First-principles data

r2SCAN meta-GGA run on Ca2SiO5H2 (space group Pbca, orthorhombic) finished: closest H–O contact distance = 0.97 angstrom, closest Si–O contact distance = 1.61 angstrom, closest Ca–O contact distance = 2.26 angstrom
r2SCAN meta-GGA run on Sr4Ag2In (space group R-3m) finished: mean atomic volume = 35.0 Å³/atom
r2SCAN meta-GGA run on InPt4Sm (space group F-43m, cubic) finished: D(E_F) = 0.56 per eV per atom
r2SCAN meta-GGA run on PuCl3 (plutonium trichloride) (space group P6_3/m, hexagonal) finished: effective mass of holes in the c direction = 10 m_e
r2SCAN meta-GGA run on Zn2RhTi3 (space group P4mm, tetragonal) finished: average net Bader charge per Ti atom = 0.92 e, average net Bader charge per Rh atom = -1.19 e, average net Bader charge per Zn atom = -0.71 e
r²SCAN+rVV10 shifted to the HSE06 gap run on SnCeCs2Se4 (space group P2/m, monoclinic) finished: computed excess of the optical onset over the energy gap = 0.16 eV, E_onset (direct absorption, α = 10/μm) = 1.35 eV, α at 589 nm (direct transitions only) = 2.9 per μm, ideal solar conversion efficiency of a 0.5 micron thick PV cell without phonon-assisted absorption = 22.6 %
r2SCAN meta-GGA run on Hf6Sn2Ge (space group P-62m) finished: N(E_F) including spin-orbit coupling = 0.34 per eV per atom
r2SCAN meta-GGA run on Re6P13 (space group R-3, rhombohedral) (remark: metallic, and in good metals electrons carry most of the heat) finished: B/G = 1.65, v_l = 6.28 km s⁻¹, shear wave velocity = 3.64 km s⁻¹, average elastic wave velocity v_m = 4.04 km s⁻¹, θ_Debye = 481 K, minimum phonon thermal conductivity = 1.2 W/(m K)
r2SCAN meta-GGA run on SrTi2F10 (space group C2/c) finished: K_0 = 55 GPa
r2SCAN meta-GGA run on NiAg2O2 (space group C2/m, monoclinic) finished: mean atomic volume = 11.9 Å³/atom; vs lab value: volume 11.82 Å³/atom (diffraction)
r2SCAN meta-GGA run on Mg2Li3SbS6 (space group C2/m, monoclinic) finished: average Bader volume per Li atom = 3.8 Å^3, average Bader volume per Mg atom = 5.7 Å^3, average Bader volume per Sb atom = 14.3 Å^3, average Bader volume per S atom = 29.8 Å^3
r2SCAN meta-GGA run on Pd4PtCu7 (space group P-3m1) finished: computed E_g^SOC = 0.00 eV
r²SCAN+SOC run on BiLa3K4S8 (space group R-3m, rhombohedral) finished: SOC-induced valence-band spin splitting = 0.00 meV, valence-band spin-splitting constant = 0.00 eV Å, conduction-band spin splitting = 0.00 meV, conduction-band spin-splitting coefficient α = 0.00 eV Å
r2SCAN meta-GGA run on In2VTi3C2 (space group P3m1, trigonal) finished: EFG tensor eigenvalue V_zz for V = 1.16 ×10²¹ V/m², EFG asymmetry parameter η at the V site = 0.07, absolute value of eQV_zz/h at the vanadium nucleus = 1.46 MHz, highest V NQR frequency = 0.313 MHz
r2SCAN meta-GGA run on TaRhCu (space group Imm2) finished: K_0 = 230 GPa
r2SCAN meta-GGA run on Ca4K3F12 (space group Im-3, cubic) finished: Fermi-level DOS projected onto Ca 3d orbitals (per eV per Ca atom) = 0.008, Fermi-level DOS projected onto F 2p orbitals (per eV per F atom) = 1.37
r²SCAN+rVV10 run on LaTlSiSe4 (space group P2_1/m, monoclinic) finished: mean atomic volume = 28.2 Å³/atom
r2SCAN meta-GGA run on MnGeO (space group Imm2) finished: Fermi-level DOS projected onto Mn 3d orbitals (per eV per Mn atom) = 0.19, Fermi-level DOS projected onto Ge 4s orbitals (per eV per Ge atom) = 0.057, Fermi-level DOS projected onto Ge 4p orbitals (per eV per Ge atom) = 0.29, Fermi-level DOS projected onto O 2p orbitals (per eV per O atom) = 0.10
r2SCAN meta-GGA run on Ga2Pd2YBa (space group P-3m1, trigonal) finished: K_0 = 65 GPa
r2SCAN meta-GGA run on Al2MgCa4Si3O14 (space group P1, triclinic) finished: C44 = 68.5 GPa, C55 = 34.0 GPa, C66 = 30.1 GPa, C14 = -0.1 GPa, C15 = 1.7 GPa, C16 = -2.4 GPa
r²SCAN+rVV10 run on C12H6F6N2O (space group C2/c, monoclinic) finished: formation energy per atom = -0.57 eV per atom
r2SCAN meta-GGA run on Al2La3Ba (space group Pmc2_1, orthorhombic) finished: average net Bader charge per Ba atom = 0.79 e, average net Bader charge per La atom = 0.88 e, average net Bader charge per Al atom = -1.71 e
r2SCAN meta-GGA run on Sn4AuIr (space group P4/mmm, tetragonal) finished: bare intraband plasma frequency ħω_p = 5.14 eV, smallest eigenvalue of the unscreened plasma frequency tensor = 4.86 eV, lowest plasmon excitation energy = 14.38 eV, plasmonic quality factor −ε_1/ε_2 at 633 nm = 0.09, solar-weighted absorptance of an optically thick sample = 39 %, daylight transmission at 10 nm thickness = 20 %
r²SCAN+rVV10 run on U2RbSe5 (space group Immm, orthorhombic) finished: formation energy per atom = -1.48 eV per atom